Computed values

V2O5 (C2/m); rVV10 (remark: doubtful: it relaxed to a cell whose proportions differ from the given one's by over 8%); heat of formation -2.44 eV atom⁻¹ [measured: V2O5 (Pmmn): formation enthalpy = -1600 kJ/mol (298 K)]
BiIn2GaS6 (P21/m); HSE06 hybrid DFT; heat of formation -0.64 eV atom⁻¹
CsSrTeF (P4/nmm); HSE06 hybrid DFT; heat of formation -2.13 eV atom⁻¹
CaPt4Ge2 (P42/mnm); DFT (PBEsol); heat of formation -0.70 eV atom⁻¹
Mg2Sn5 (P4/mbm); HSE06 hybrid DFT (remark: doubtful: it includes the strain energy of another functional's geometry); heat of formation 0.00 eV atom⁻¹
MnFeCo6Ga4 (I4/mmm); DFT (PBEsol); heat of formation -0.24 eV atom⁻¹
Mg2Rh (P-62m); OFR2 (remark: doubtful: it includes the strain energy of another functional's geometry); heat of formation -0.33 eV atom⁻¹
Fe13Co3 (P4/mmm); DFT-LDA (remark: doubtful: it includes the strain energy of another functional's geometry); heat of formation 0.08 eV atom⁻¹
Hf6Re2WPt3 (Cmmm); DFT-LDA (remark: doubtful: it includes the strain energy of another functional's geometry); heat of formation -0.70 eV atom⁻¹
Fr2Te3 (Cmc21); DFT (PBEsol); heat of formation -0.69 eV atom⁻¹
Ta7Ni6 (R-3m); DFT (PBEsol); heat of formation -0.29 eV atom⁻¹
Ti2Fe3Pt4 (C2/m); BEEF-vdW (remark: doubtful: it includes the strain energy of another functional's geometry); heat of formation -0.49 eV atom⁻¹
anticotunnite Mg2Si; HSE06 hybrid DFT (remark: doubtful: it includes the strain energy of another functional's geometry); heat of formation -0.11 eV atom⁻¹ [measured: Mg2Si (Fm-3m): formation enthalpy = -67 kJ/mol, or -0.23 eV/atom]
Hf4ZrS5Se5 (Cm), sheet, 1-layer; rVV10; heat of formation -1.40 eV atom⁻¹
WPtAu (P4/nmm); TM (remark: doubtful: it includes the strain energy of another functional's geometry); heat of formation -0.10 eV atom⁻¹
Fe2Co2Pd (I4/mmm); r2SCAN meta-GGA; heat of formation -0.08 eV atom⁻¹
Nb2CrFe3 (P63/mmc); MACE-MPA-0 (machine-learned potential); heat of formation -0.11 eV atom⁻¹
Sn2Ge11Si3 (Pm); r2SCAN+SOC (remark: doubtful: it includes the strain energy of another functional's geometry); heat of formation 0.05 eV atom⁻¹
Ba2Cu4Zn5 (C2/m); PET-OMat-S (machine-learned potential); heat of formation -0.10 eV atom⁻¹
Hg5SeTe4 (Cm); vdW-DF3-opt2 (remark: doubtful: it includes the strain energy of another functional's geometry); heat of formation -0.07 eV atom⁻¹
In7Ag (P-6m2); r2SCAN+SOC (remark: doubtful: it includes the strain energy of another functional's geometry); heat of formation 0.06 eV atom⁻¹
GaGeS3 (P-31m); DFT-LDA (remark: doubtful: it includes the strain energy of another functional's geometry); heat of formation -0.50 eV atom⁻¹
CsMgH3 (R-3m); SevenNet-0 (machine-learned potential); heat of formation -0.27 eV atom⁻¹
Si2C (P2/m); SCAN+rVV10 (remark: doubtful: it includes the strain energy of another functional's geometry); heat of formation 0.16 eV atom⁻¹